[DFT (r2SCAN)] zinc indium tin phosphide Zn7In11Sn7P25 [P1, no. 1]: formation energy = -0.31 eV per atom
[DFT (r2SCAN)] LiTc intermetallic [P-6m2, no. 187], no spin: formation energy = 0.15 eV per atom
[DFT (r2SCAN)] RbTlO2 [I-42d]: formation energy = -1.08 eV per atom
[DFT (r2SCAN)] WMnB [P4/mbm], no spin: formation energy = -0.14 eV per atom
[r2SCAN+rVV10] As2SeS2 [C2, no. 5]: formation energy = -0.16 eV per atom
[r2SCAN+rVV10] potassium plumbate [C2/m, no. 12]: formation energy = -1.46 eV per atom
[HSEsol] ZnNa2SiTe4 [I-4, no. 82]: formation energy = -0.59 eV per atom
[DFT (r2SCAN)] potassium permanganate [R3m, no. 160], no spin: formation energy = -1.55 eV per atom [experiment: KMnO4 (Pnma): formation enthalpy = -813.4 kJ/mol (298 K)]
[hybrid DFT (HSE06)] lanthanum platinum oxide La2PtO4 [I4/mmm, no. 139]: formation energy = -2.64 eV per atom
[hybrid DFT (HSE06)] NaBF4 [I-42m]: formation energy = -3.09 eV per atom [experiment: NaBF4 (Cmcm): formation enthalpy = -3.187 eV/atom (298 K, Kubaschewski's thermochemical tables)]
[DFT (r2SCAN)] cesium cadmium sulfide Cs2CdS2 [Ibam, no. 72]: formation energy = -1.20 eV per atom
[DFT-PBE] Cs2Tl intermetallic [Fm-3m, no. 225]: formation energy = 0.06 eV per atom
[DFT (r2SCAN)] Co2PdPt2 intermetallic [P4_12_12, no. 92]: formation energy = -0.07 eV per atom
[r2SCAN+U] CrYSbO6 [P312, no. 149]: formation energy = -2.46 eV per atom
[DFT (r2SCAN)] V5Ga3 intermetallic [I4/mcm, no. 140]: formation energy = -0.28 eV per atom
[DFT (r2SCAN)] LiY2Pt2Pb2 intermetallic [P-4m2, no. 115]: formation energy = -0.92 eV per atom
[DFT-PBE] barium platinum boride BaPt4B4 [I4/m, no. 87]: formation energy = -0.40 eV per atom
[DFT-PBE] LiRh2B2 [Fddd]: formation energy = -0.30 eV per atom
[DFT (r2SCAN)] Ti3RuPd4 [P4/mmm]: formation energy = -0.67 eV per atom
[DFT (r2SCAN)] scheelite lanthanum niobate: formation energy = -3.42 eV per atom
[DFT (r2SCAN)] magnesium fluoride [I4/m, no. 87]: formation energy = -3.77 eV per atom [experiment: MgF2 (P42/mnm): formation enthalpy = -1124 kJ/mol (quoted CODATA key value)]
[r2SCAN+rVV10] barium mercury selenide BaHgSe2 [Pmc2_1, no. 26]: formation energy = -1.36 eV per atom
[DFT-PBE] niobium iron boride Nb7Fe3B8 [P6/mmm, no. 191]: formation energy = -0.68 eV per atom
[DFT (r2SCAN)] chalcopyrite cadmium tin phosphide: formation energy = -0.18 eV per atom [experiment: formation enthalpy = -89.8 kJ/mol]